Simulation summary

PET-OMat-S (machine-learned potential) run on Cu2SbBr (R-3m) finished: cell volume per atom = 19.9 Å3/atom
DFT-PBEsol run on WCSe, two-dimensional (2D) nanosheet, isotropic in-plane strain of +0.75% finished: WF = 4.11 eV
DFT-PBEsol run on SiO2 (P6222), +1.2% biaxial strain in the (10-10) plane finished: cell volume per atom = 14.2 Å3/atom [experimental value: unstrained SiO2 (P6222): volume = 13.23 Å³/atom (diffraction)]
DFT-PBE run on ZnGePSb (Pmm2) finished: cell volume per atom = 24.9 Å3/atom
DFT-PBEsol run on Mn5CdTe (P4/mmm) finished: density = 7.830 g/cm³, mean nearest-neighbour (NN) spacing = 2.679 angstrom, lattice parameter a = 3.802 angstrom, c = 7.552 angstrom, average nearest-neighbor distance at the 8-coordinate Te site = 2.679 angstrom
PBE+U run on Cs4Co3NiF12 (I4/mmm) finished: lattice parameter a = 8.540 angstrom, c = 8.556 angstrom
r²SCAN+D3(BJ) run on Sn2Pt2S7Se (Cm) finished: calculated energy band gap = 1.23 eV
DFT-PBE run on CrVSe4 (Imma), under an applied pressure of 0.5 GPa finished: d_max from Se to its first coordination shell = 2.504 angstrom, volumetric strain = -1.218 %